{"compound": "Cu3Bi6S10I", "space_group": "Pnma", "system": "on the r2SCAN structure", "method": "HISS", "calculated band gap [eV]": 1.68}
{"compound": "ottemannite tin sesquisulfide", "expt.": "band gap 1.14 eV (powder, optical measurement)", "method": "PBE0", "calculated band gap [eV]": 2.26}
{"compound": "V2NaO5", "space_group": "Pmmn", "expt.": "optical gap 0.9 eV (single crystal, 300 K, ellipsometry)", "method": "r2SCAN0", "calculated band gap [eV]": 2.43}
{"compound": "BaHgSe2", "space_group": "Pmc21", "expt.": "band gap 1.56 eV (optical diffuse reflectance spectroscopy)", "method": "AM05", "calculated band gap [eV]": 0.91}
{"compound": "Na2ZnGe2Se6", "space_group": "I4/mcm", "expt.": "Na2ZnGe2Se6 (tetragonal): band gap 2.36 eV", "method": "HSE06+D3", "calculated band gap [eV]": 2.17}
{"compound": "cadmium silicon phosphide chalcopyrite", "expt.": "band gap 2.2 eV", "method": "PBE0", "calculated band gap [eV]": 2.67}
{"compound": "Y3Sc2Al3O12 garnet", "system": "on the r2SCAN structure", "expt.": "band gap 6.0 eV (garnet, 298 K)", "method": "G0W0 from PBE", "calculated band gap [eV]": 6.77}
{"compound": "CsNO3", "space_group": "P31", "method": "PBE0", "calculated band gap [eV]": 6.34}
{"compound": "cubic perovskite thallium manganese chloride", "space_group": "Pm-3m", "method": "HSE06", "calculated band gap [eV]": 5.03}
{"compound": "chalcopyrite silver aluminum selenide", "expt.": "band gap 2.55 eV", "method": "HSE06+D3", "calculated band gap [eV]": 2.44}
{"compound": "AgAsSe2", "space_group": "R-3m", "system": "on the r2SCAN structure", "expt.": "AgAsSe2 (rocksalt (B1), Fm-3m): band gap 0.9 eV", "method": "B3LYP", "calculated band gap [eV]": 0.71}
{"compound": "KInSe2", "space_group": "C2/c", "expt.": "KInSe2 (C2/c): band gap 2.71 eV (film, UV/visible spectroscopy)", "method": "HSE06", "calculated band gap [eV]": 2.50}